rhombohedral InGaSeTe (space group R3m, rhombohedral), ultrathin sheet, 2L by PBE+D3(BJ) (remark: doubtful) -> E$_{vac}$ − E$_{VBM}$ 4.84 eV
fluorite-type strontium chloride (space group Fm$\bar{3}$m, cubic), Sr-site Ag, sublattice concentration 1/8 by PBE -> cell spin magnetic moment 0.997 μB, maximum site-projected spin moment 0.204 μB
cubic Al$_4$CoRu$_3$ intermetallic (space group Im$\bar{3}$m, cubic) by PET-MAD-S 1.6 (machine-learned potential) -> Debye temperature Θ$_D$ from the average sound velocity 564.4 K
tetragonal Mn2As (space group P4/nmm), (001) surface, 12.6 Å film by r²SCAN -> magnetic moment per atom 2.12 Bohr magnetons per atom
α-quartz beryllium fluoride(0001) surface, 12.2 Å thick by r²SCAN+D4 -> E$_{vac}$ − E$_{VBM}$ 10.16 eV
monoclinic magnesium zinc oxide (MgZn$_3$O$_4$) (space group Pm, monoclinic), O-site N (site 4 of 4), x_N = 25% by PBE0 (remark: doubtful) -> theoretical largest energy gap near the Fermi level 1.578 eV, cell spin magnetic moment 0.167 μB, maximum site-projected spin moment 0.076 μB [measured: MgZn3O4 (alloy, P63mc): band gap 3.83 eV (film, optical absorption)]
trigonal palladium silicide (space group P31m, trigonal), Si-site Bi (site 2 of 2), sublattice concentration 1/9 by PBEsol -> average DOS within approximately ±0.4 eV of the Fermi level 0.183 states/eV per atom
trigonal Pb$_6$S$_5$Se (space group P$\bar{3}$m1, trigonal) by PBE -> mean atomic volume 27.5 Å3/atom
trigonal Si$_2$CGe(11$\bar{2}$0) surface (space group P3m1, trigonal), 8.6 Å thick by PBEsol -> mean nearest-neighbour distance 2.062 angstrom, vertical distance between the film's topmost and bottommost nuclei 8.745 angstrom, closest atom–atom distance 1.761 angstrom
ruthenium aluminide, slab model of the (110) surface, thickness of about 8 Å, with substitution of the outermost Al by Ta by PBE -> average DOS within approximately ±0.2 eV of the Fermi level 0.787 states/eV per atom
trigonal indium gallium selenide (InGaSe$_2$) (space group P3m1, trigonal), ultrathin sheet, 2L by HSE06 (remark: doubtful) -> EA 4.33 eV
monoclinic magnesium cadmium copper oxide (Mg$_4$CdCuO$_6$) (space group P2/m, monoclinic), O-site N (site 1 of 4), x_N = 16.7% by LDA (remark: doubtful: the moment doesn't fit the electron count, so bands are partly filled on this k-mesh) -> cell spin magnetic moment 0.875 μB, maximum site-projected spin moment 0.325 μB